Calculated properties

orthorhombic CN (Pnnm) was studied in r2SCAN meta-GGA (remark: without LO-TO splitting), where its highest zone-center phonon equals 1351 cm-1. Experiment gives CN (Pbca) a highest zone-centre phonon of 2340 cm⁻¹ (20 K, Raman spectroscopy).